Simulation summary

Calculations on SrMgAuAg in #160 with DFT (r2SCAN) yield a formation energy per atom of -0.49 eV per atom.

Experimentally, Se (P3121) has a smallest direct gap of 1.95 eV (at an unstated temperature). With HSE06+D3(BJ), we obtain for trigonal selenium in #152 a calculated direct band gap of 1.792 eV.

Calculations on hexagonal Sc<sub>3</sub>In in #194 with LDA (VWN) yield a calculated electronic band gap of 0.00 eV.

Calculations on V<sub>4</sub>Co<sub>4</sub>SiGe<sub>3</sub> in #215 (at p = 16 GPa) with evGW0@PBEsol yield a calculated direct band gap of 1.455 eV.

With r2SCAN+D3(BJ)-ATM, we obtain for TiIrZnAl in F-43m an electron effective mass of 1.30 mₑ.

With N12, we obtain for CuTlI<sub>4</sub> in #82 (remark: doubtful: it relaxed to a cell whose proportions differ from the given one's by over 8%) a calculated electronic band gap of 0.88 eV.

Calculations on BaMgAsBr in P4/nmm with DFT (LDA) (remark: doubtful) yield a relative permittivity ε<sub>r</sub> (electronic contribution, averaged over directions) of 7.376 and a long-wavelength refractive index n<sub>∞</sub> averaged over polarisation directions of 2.716.

With DFT (PBEsol), we obtain for In<sub>2</sub>P<sub>2</sub>S<sub>2</sub>TeSe<sub>5</sub> in #1 (remark: doubtful) a relative permittivity ε<sub>r</sub> (electronic contribution, averaged over directions) of 8.217 and a long-wavelength refractive index n<sub>∞</sub> averaged over polarisation directions of 2.867.

Calculations on VS2 in R3m with r2SCAN+D3(BJ) yield a minimum optical phonon frequency ω<sub>min</sub> at the Γ point (imaginary modes negative) of 216.8 cm^-1.

Calculations on monoclinic Cu<sub>2</sub>SiS<sub>3</sub> (+3.6% [001] uniaxial strain) with r2SCAN+D4 yield a low-frequency dielectric constant of 10.2.

Calculations on AgNCO in #11 with r2SCAN+D3(BJ) yield a calculated direct band gap of 3.485 eV.

With DFT (r2SCAN), we obtain for TiTaGe<sub>2</sub>As<sub>2</sub> in #99 a unit cell dimension a of 3.561 Å, a c lattice constant of 7.914 Å, a calculated density of 8.670 g cm⁻³, an average distance from each atom to its closest neighbor of 2.638 Å and an average distance between Ta and its 9 nearest neighbours of 2.742 Å.

With DFT (PBEsol), we obtain for CuInPd in P21/m an avg. NN distance at the Pd site (5 neighbors) of 2.729 Å.

With DFT (PBEsol), we obtain for SrCaAu2P2 in Imm2 a formation energy per atom of -0.93 eV per atom.

With HISS, we obtain for CaNiSn in #129 an average DOS within approximately ±0.2 eV of the Fermi level of 0.498 states/eV per atom.

Calculations on Ti<sub>3</sub>AuAl<sub>2</sub> in #123 (at the lattice parameters of Ti<sub>3</sub>CuAl<sub>2</sub>) with DFT (PBEsol) yield an average DOS within approximately ±0.2 eV of the Fermi level of 0.890 states/eV per atom, a direction-averaged Drude plasma frequency of 4.423 eV, an intraband plasma energy for polarisation parallel to the basal plane of 4.910 eV, a c-axis Drude plasma frequency of 3.235 eV, a (ρλ)_avg over directions of 9.464 10⁻¹⁶ Ω m² and an in-plane ρλ product of 7.635 10⁻¹⁶ Ω m².